Calculated properties

We ran HSE03 on NpSb in #225 and found that its calculated bandgap energy is 0.00 eV.
When Hf$_3$PdNiCuAl$_3$ in #174 is calculated with HSE, the calculated bandgap energy is 0.00 eV.
We ran HISS on a film with its surfaces parallel to the (110) planes of Fr$_3$Bi (about 10 Å thick, with Na for the outermost Fr) and found that its calculated bandgap energy is 0.00 eV.
When In$_5$As$_3$Sb$_2$ in #12 is calculated with HSE, the calculated bandgap energy is 0.00 eV. As measured, InAs0.6Sb0.4 (random alloy without CuPt ordering, F-43m) has a band gap of 0.12 eV (film, 13 K, photoluminescence).
When the (010) facet of Na$_2$AuCoO$_4$ in #38 (7.2 Å film) is calculated with HSE (remark: not the ground state), the calculated bandgap energy is 2.84 eV.
We ran HISS+SOC on the (110) facet of TaWMo in #107 (13.5 Å film) and found that its calculated bandgap energy is 0.00 eV.
We ran vdW-DF3-opt2 on SiC in #38 and found that its calculated bandgap energy is 0.35 eV. In experiments on SiC (4H polytype, P63mc), the band gap is 3.26 eV.
We ran HSEsol on the (001) surface of Na2HgF4 in C2/m (15.3 Å film) and found that its calculated bandgap energy is 4.28 eV.
When the (010) facet of Ag$_2$GeTe$_3$ in #36 (11.4 Å film) is calculated with HSE, the calculated bandgap energy is 1.07 eV. When bulk Ag2GeTe3 (phase not stated) is measured, the band gap is 0.25 eV (thermal gap, transport).
We ran r2SCAN+D4 on the (10$\bar{1}$0) facet of InGaO$_2$ in #166 (3.5 Å film) and found that its calculated bandgap energy is 0.00 eV.
We ran HSE on Sr$_3$Ga$_2$As$_4$ in #15 and found that its calculated bandgap energy is 1.36 eV.
When the (110) surface of Zr5MoRh4 in P4/mmm (7.0 Å film) is calculated with HSE, the calculated bandgap energy is 0.00 eV.
We ran GGA-PBEsol on the (11$\bar{2}$0) facet of RbAlPH in #186 (9.9 Å film) and found that its calculated bandgap energy is 1.57 eV.
When a film with its surfaces parallel to the (100) planes of HfVGa (about 9 Å thick (on the ordered crystal's own axes)) is calculated with HSE12s, the calculated bandgap energy is 0.00 eV.
We ran HSE on the (10$\bar{1}$0) facet of Y$_4$AuCu$_2$Zn in #166 (7.1 Å film) and found that its calculated bandgap energy is 0.00 eV.
We ran HISS on the (001) surface of Mg3SSe2 in Immm (11.4 Å film) and found that its calculated bandgap energy is 2.60 eV.